DFT results

Compound  Space group  System  Functional  Remark  Result  measured
boron nitride (BN)  -  C_N in a sheet, 1 out of 16  GGA-PBEsol  -  electron affinity 4.97 eV  -
AlZnMn2  No. 123  -  GGA-PBEsol  -  magnetization M 1.31 μB per atom  -
Al4CuTi(100)  No. 129  slab thickness = 4.0 Å  DFT-LDA  -  D(E) averaged from about 0.2 eV below to about 0.2 eV above E_F 0.784 states/eV per atom  -
rhombohedral antimony(0001)  No. 166  slab thickness = 18.4 Å  GGA-PBEsol  -  D(E) averaged from about 0.2 eV below to about 0.2 eV above E_F 0.114 states/eV per atom  -
Nb2AsP  Imm2  C substituting for As, 1 in 9  GGA-PBE  -  lattice constant a 3.373 Å; b-axis length 3.396 Å; lattice parameter c 11.55 Å; average nearest-neighbor distance at the 6-coordinate dopant site 2.425 Å; volumetric strain based on volume per atom -1.903 %  -
GaIn2Te3  No. 164  neutral V_In, 24-atom simulation cell  r²SCAN  -  D(E) averaged from about 0.4 eV below to about 0.4 eV above E_F 0.328 states/eV per atom  -
Al3GaO6  No. 146  neutral V_O (site 2 of 2), 40-atom simulation cell  HSE06@PBE  -  calculated largest energy gap near the Fermi level 4.043 eV; calculated electronic gap between occupied and empty levels 4.043 eV  Al3GaO6 (alloy, R-3c): band gap = 7.88 eV (film, XPS energy-loss onset)
VTaN2  No. 8  C_N (site 2 of 6), 16.7% C doping  GGA-PBE  -  D(E) averaged from about 0.4 eV below to about 0.4 eV above E_F 0.191 states/eV per atom  -
Ga2AsSb  No. 156  neutral Ga_As, pure-element reservoirs, 36-atom supercell  r²SCAN  -  formation energy E_f 1.65 eV  -
Ni2GeSi  -  (100) slab, thickness of about 9 Å, with substitution of the outermost Ge by V  GGA-PBEsol  -  average nearest-neighbour interatomic distance 2.318 Å; vertical height h between the lowest and highest atoms 7.642 Å; distance from a substituted site to the nearest host atom in the film 2.425 Å  -
LiC6  No. 65  B_C, 1 out of 24  PBE+D3  doubtful: it includes the strain energy of another functional's geometry  substitution energy E_sub -0.96 eV  -
Al4P2AsSb  No. 111  C_P, 1 out of 8  SevenNet-0 (machine-learned potential)  -  substitution energy E_sub 1.99 eV  -
SnGe5N8  No. 216  neutral Ge_N (next to 3 Ge and 1 Sn), pure-element reservoirs, 28-atom supercell  GGA-PBE  -  formation energy E_f 6.42 eV  -
lautite (CuAsS)  Pnma  (001) surface, 8.1 Å film  GGA-PBEsol  -  surface formation energy 1.08 J m-2  -
In2Al2YN5  No. 160  neutral Al_In (site 2 of 2), pure-element reservoirs, 40-atom supercell  GGA-PBE  doubtful: it includes the strain energy of another functional's geometry  formation energy E_f -2.89 eV  -
Sn3Se4S2  No. 2  free-standing 2D crystal, 1 monolayer  HSE06@PBE  -  electron affinity 4.96 eV  -
AlGaIn2Se3S3  No. 1  -  PBE+D4+SOC  doubtful: the gap is so narrow that the bands may be inverted  average electron effective mass 0.06 m_0  -
Nb3CN2  No. 187  -  SevenNet-l3i5 (machine-learned potential)  -  C44 134.1 GPa  -
NbTiSi4(110)  No. 22  slab thickness = 4.1 Å  GGA-PBEsol  -  vacuum work function 4.20 eV  -
ScInO3  No. 12  -  CHGNet 0.3.0+D3(BJ) (machine-learned potential)  -  atomic volume 12.8 Å^3/atom  -
InCdScO4(11-20)  No. 160  slab thickness = 6.8 Å  PBE0  -  calculated lowest direct band-gap energy E_dir 3.936 eV  -
Mn2V2O7  C2/m  (110) surface, 5.0 Å film  PBE+U  -  magnetization M 0.91 μB per atom  -
Mg2SiGeN4  No. 7  -  DFT-LDA  -  hole effective mass (harmonic mean over directions) 1.633 m_0; energy of mixing ΔE_mix (reference states: MgGeN2 and MgSiN2, both in space group Pna21) 2.283 meV atom⁻¹  -
Sn2GaY2As  No. 38  -  MACE-MPA-0 (machine-learned potential)  -  atomic volume 23.9 Å^3/atom  -
corundum-type indium oxide(0001)  No. 167  slab thickness = 4.9 Å  GGA-PBE  -  surface formation energy 1.07 J m-2  -
Bi2AlGa  No. 1  As_Bi (site 6 of 6), 1 out of 12  GGA-PBE  -  substitution energy E_sub -0.68 eV  -
TiSi  -  (010) film, about 7 Å thick, with Cu for the outermost Si  r²SCAN  -  D(E) averaged from about 0.2 eV below to about 0.2 eV above E_F 0.788 states/eV per atom; spin polarization around the Fermi energy 8.46 %; largest atomic spin magnetic moment 0.676 Bohr magnetons  -
InSbSeTe2  No. 160  free-standing 2D crystal, 3L  revPBE+D3(BJ)  doubtful: the gap is so narrow that the bands may be inverted  hole effective mass (harmonic mean over directions) 0.742 m_0  -
copper iron selenide (CuFeSe2)  No. 111  neutral V_Fe, pure-element reservoirs, 32-atom supercell  GGA-PBEsol  -  formation energy E_f 1.32 eV  -
SnGe  No. 156  neutral V_Sn (site 2 of 4), Sn-rich limit, 32-atom supercell  rev-vdW-DF2  -  formation energy E_f 1.70 eV  -
Sn2SSe3  No. 11  -  PBE+D3(BJ)  -  average electron effective mass 0.30 m_0  -
LiGaS2  I-42d  As substituting for S, 1 in 16  GGA-PBE  -  lattice constant a 5.662 Å; lattice parameter c 10.51 Å; average nearest-neighbor distance at the 4-coordinate dopant site 2.554 Å; volumetric strain based on volume per atom 1.350 %  -